monoclinic Ca6S5Se in C2/m, [100] axis strained uniaxially by -2% by evGW0@r2SCAN -> theoretical bandgap 4.3 eV
orthorhombic La4PtIn3 in Pmm2 by HSE12s -> theoretical bandgap 0.0 eV
SrSiAsP in I212121 by LDA (VWN) -> theoretical bandgap 0.9 eV
tetragonal copper gallium diselenide (CuGaSe2) in I-42m by HSE06 -> theoretical bandgap 2.3 eV [lab value: CuGaSe2 (chalcopyrite, I-42d): band gap = 1.68 eV (300 K)]
monoclinic Mo4SSe5Te2 in Pm by r2SCAN+rVV10 -> theoretical bandgap 0.7 eV
tetragonal MgZnO2 in P4/mmm, +1% strain along [110], no Poisson relaxation by evGW0@r2SCAN -> theoretical bandgap 4.0 eV [lab value: MgZnO2 (alloy, P63mc): band gap = 4.5 eV (film)]
orthorhombic In5N4As in Imm2 by HISS -> theoretical bandgap 0.0 eV
rhombohedral LaGaO3 in R-3c by RS-DDH -> theoretical bandgap 5.9 eV [lab value: LaGaO3 (Pnma): band gap = 4.4 eV]
tetragonal magnesium sulfate (MgSO4) in I41/amd by PBEsol -> theoretical bandgap 5.8 eV
hexagonal TiSiC2 in P63mc by HSE06 -> theoretical bandgap 1.7 eV
tetragonal Ga2AlP2N in I-4m2 by evGW0@r2SCAN -> theoretical bandgap 1.7 eV
CdY2Ag in P4/mmm, -2.4% biaxial strain in the (001) plane by HISS -> theoretical bandgap 0.0 eV
cubic Co4Ti3Fe in Im-3m by LDA -> theoretical bandgap 0.0 eV
monoclinic Cu3Au2Sn in C2/m by HSE06 -> theoretical bandgap 0.0 eV
MnCo2Ge in Fm-3m, at 7.5 GPa by HSE06 -> theoretical bandgap 0.0 eV [lab value: MnCo2Ge (L21 Heusler, Fm-3m) at ambient pressure: band gap = 0 eV (metallic, no gap)]
orthorhombic yttrium(III) selenide (Y2Se3) in Fddd by DSH -> theoretical bandgap 2.7 eV
tetragonal MgNb2Ir3 in P4/mmm by HISS -> theoretical bandgap 0.0 eV
tetragonal Cu2AgZn in P4/mmm, same cell size and shape as Pd2AgZn by r2SCAN+rVV10 -> theoretical bandgap 0.0 eV
tetragonal Hf4Zr in I4/m, same cell size and shape as Sc4Zr by HISS -> theoretical bandgap 0.0 eV
hexagonal HfNiP in P-6m2 by HISS+SOC -> theoretical bandgap 0.0 eV
γ-TiCu in P4/nmm, -1.5% isotropic strain within the (110) plane by HSE06 -> theoretical bandgap 0.0 eV
Na3TeF in Pm-3m, -2.4% biaxial strain in the (001) plane, other dimensions held by mBEEF -> theoretical bandgap 3.5 eV
tetragonal Sc2RhZn in P4/mmm by HSE06 -> theoretical bandgap 0.0 eV
tetragonal BaSrF4 in P4/nmm, superlattice with a 2 + 2 repeat by HSE06 -> theoretical bandgap 8.7 eV